In the lab, unstrained BaSe (NaCl structure, Fm-3m) shows a band gap of 3.42 eV (2 K, indirect, X-Gamma). Calculations on rocksalt barium selenide (uniaxially strained by -1% along [111]) with PBEsol yield a calculated electronic band gap of 1.75 eV.
Calculations on KYSe₂ (#166) with PET-OMat-S (machine-learned potential) yield a lattice thermal conductivity (κ_xx + κ_yy + κ_zz)/3 at 300 K of 3.773 W m-1 K-1, a basal-plane (⊥ c) lattice thermal conductivity at T = 300 K of 4.714 W m-1 K-1, a c-axis component of the lattice thermal conductivity tensor at 300 K of 1.889 W m-1 K-1 and a directionally averaged lattice thermal conductivity at 300 K without isotope scattering of 3.853 W m-1 K-1.
Calculations on Janus SnSSe (P3m1) (+2% biaxial strain in the (0001) plane) with PBE+D3(BJ) yield a G_Hill of 20.25 GPa, a Young's modulus (Voigt–Reuss–Hill average) of 50.40 GPa, a C11 of 99.95 GPa, a C12 of 26.78 GPa and a C13 of 17.29 GPa.
Calculations on Nb₂Zr₂CN (#99) (at the lattice parameters of Nb₂W₂CN) with r²SCAN yield an electronic density of states near the Fermi level (within about 0.2 eV) of 0.676 states/eV per atom.
In the lab, NiSi2 (Fm-3m) shows a volume of 13.17 Å³/atom (diffraction). With PBEsol, we obtain for NiSi2 (Fm-3m) an average volume per atom of 13.1 Å3/atom.
Calculations on vacancy-ordered double perovskite cesium hexaiodotellurate (pressurized to 1 GPa) with PBEsol (remark: without LO-TO splitting) yield a highest phonon wavenumber at q = 0 (without LO–TO splitting) of 169 1/cm.
With r²SCAN, we obtain for ZnPt (#187) (at the lattice parameters of LiPt) (remark: doubtful) an intrinsic resistivity at 300 K of 5.3 μΩ cm.
With PBEsol, we obtain for ScGaN₂ (#156) ((0001) plane strained biaxially by +2%) an average volume per atom of 12.9 Å3/atom.